Simulation summary

* rhombohedral Ca3Pd7B2 (space group R-3m, No. 166): r²SCAN modulus of rigidity 48 GPa, Young's modulus E 126 GPa
* tetragonal La5AgS8 (space group I-4, No. 82): HSE06 with spin-orbit coupling theoretical bandgap 2.43 eV
* monoclinic lithium pertechnetate (space group P2_1/c, No. 14): HSE06 theoretical bandgap 4.63 eV
* SrV3O7 (space group Pmmn): HSE06 total magnetic moment per atom 0.00 Bohr magnetons per atom
* epsilon-iron monosilicide (space group P2_13, No. 198): r²SCAN (remark: the magnetic order is undecided) total magnetic moment per atom 0.00 Bohr magnetons per atom [measured: FeSi (phase not stated): saturation moment per atom = 0.1 μB (5 K, disordered alloy, per Fe atom, magnetisation measurements)]
* rhombohedral Ag2Al5 (space group R-3m, No. 166): r²SCAN heat of formation -0.01 eV per atom
* tetragonal Fe7Ni5 (space group P4/mmm, No. 123), double counting: fixed, bands: pbesol, kelvin: 600: PBEsol+DMFT at 600 K with a fixed double counting, paramagnetic charge gap of the paramagnetic DMFT solution 0.0 eV, DMFT long-time local moment along one axis in the paramagnetic state, maximum over sites 2.19 μ_B, largest instantaneous local magnetic moment along one axis from DMFT 2.57 μ_B
* ZnTe (space group F-43m): r2SCANh average volume per atom 28.6 Å^3/atom [measured: volume = 28.08 Å³/atom (diffraction)]
* Ba4BiSbO (space group I4mm): AFQMC on the volume (with the RPA's size correction) bulk modulus from auxiliary-field quantum Monte Carlo 36.7 GPa, V_AFQMC 36.41 Å^3/atom, volume correction ΔV/V from AFQMC -0.6 %
* orthorhombic Sr2PdO3 (space group Immm, No. 71): r2SCAN+rVV10 mass density 6.13 g/cm³, energy relative to the most stable decomposition products -39 meV atom⁻¹, cohesive energy Ec 5.14 eV per atom [measured: density = 6.06 g/cm³ (X-ray density, X-ray powder diffraction)]
* cubic MgMo2O4 (space group Fd-3m, No. 227): r2SCAN+U, by a search for non-collinear orders M_tot (noncollinear) 0.00 μB per formula unit
* Fe3O2(O2)3 (space group R-3m): HSE06 theoretical bandgap 0.07 eV
* tetragonal zinc manganite (space group I4_1/amd, No. 141): r2SCAN+U heat of formation -1.97 eV per atom [measured: formation enthalpy = -1337 kJ/mol (hetaerolite, 298.15 K)]
* LaNiGa (space group P21/c): r²SCAN B0 65 GPa
* triclinic Sr2Te3 (space group P-1, No. 2): r2SCAN+rVV10 modulus of rigidity 13 GPa, Young's modulus E 34 GPa
* monoclinic BaV3O8 (space group P2_1/m, No. 11): r2SCAN+U largest site-resolved magnetic moment 0.68 μ_B, magnetisation μ0M 0.00 T, energy of the lowest non-ferromagnetic order relative to the ferromagnetic state -2.1 meV per magnetic atom
* ScAl3N4 (space group Amm2): r²SCAN theoretical bandgap 3.39 eV
* cubic Cu6FeO8 (space group Fm-3m, No. 225): r2SCAN+U+rVV10 modulus of rigidity 39 GPa, Young's modulus E 109 GPa
* orthorhombic NbNiSi (space group Pnma, No. 62): r²SCAN B0 222 GPa
* trigonal CaCu2Se2 (space group P-3m1, No. 164): r²SCAN total magnetic moment per atom 0.00 Bohr magnetons per atom
* tetragonal Sr5Br8Cl2 (space group P4/n, No. 85): r²SCAN modulus of rigidity 15 GPa, Young's modulus E 38 GPa
* rhombohedral Mn2FeTaO6 (space group R3, No. 146): derived from the RPA on the spins' coupling (on r2SCAN+U's orbitals) RPA energy of the ferromagnetic state relative to the most stable antiparallel order 105 meV per magnetic atom
* orthorhombic Ti3CSb (space group Imma, No. 74): r²SCAN heat of formation -0.70 eV per atom
* Ba2CdTe3 (space group Pnma): HSE06 theoretical bandgap 2.20 eV
* MgO2 (space group Pa-3): diffusion Monte Carlo on cohesion (with LDA's fixed nodes) diffusion Monte Carlo cohesive energy 4.21 eV per atom [measured: cohesive energy = 303.6 kcal/mol, or 4.388 eV per atom (single crystal, atomization enthalpy at 298.15 K)]
* 4H-barium ruthenate, NSP calculation: r²SCAN modulus of rigidity 57.3 GPa, Young's modulus E 151 GPa
* triclinic Fe10O11 (space group P-1, No. 2): r2SCAN+U B0 164 GPa
* zinc-blende indium phosphide: derived from DFT (r2SCAN) r²SCAN bandgap before the G₀W₀ correction 1.04 eV
* monoclinic SbSe2 (space group C2/m, No. 12), compare: mixture: PBEsol volume calculated with the PBEsol functional 26.13 Å^3/atom, E_f (PBEsol) -0.211 eV per atom
* cubic La12Ni6Te (space group Im-3, No. 204), (211) face, NSP calculation: r²SCAN work function 2.67 eV
* monoclinic CsSb5Te8 (space group C2/m, No. 12), (001) face: r2SCAN+rVV10 surface energy γ 0.30 J/m2
* monoclinic ZrNi3P2 (space group C2/m, No. 12): r²SCAN average volume per atom 12.5 Å^3/atom